Simulation summary

orthorhombic MgZnCd2F8 (Immm) was studied in HSE06@PBE, where its calculated E_g (direct) equals 5.973 eV. Within mBJ, rutile MgF2 (P42/mnm) is found to have a calculated E_g (direct) of 10.88 eV. In experiments on it, the band gap is 12.4 eV (reflectance). MgZn2O3 (P3m1) was studied in HSE06@PBE, where its calculated E_g (direct) equals 3.089 eV. Experiment gives MgZn2O3 (alloy, P63mc) a band gap of 3.99 eV (film, optical transmission). Within HSE06@PBE, tetragonal Zn2STe (P-4m2) ((001)-plane biaxial strain: -1%) is found to have a calculated E_g (direct) of 1.699 eV. Within HSE03, HfSi2O6 (C2) (on the lattice of TiSi2O6) is found to have a calculated E_g (direct) of 6.760 eV. Mg2ZnO3 (P-6m2) (-0.5% biaxial strain in the (0001) plane) was studied in PBE, where its calculated E_g (direct) equals 2.335 eV. Within r²SCAN, trigonal SnZnO2 (P3m1) (remark: doubtful: the gap is so narrow that the bands may be crossed or inverted) is found to have a calculated E_g (direct) of 0.887 eV. trigonal GeSiO4 (P321) was studied in HSE03, where its calculated E_g (direct) equals 5.636 eV.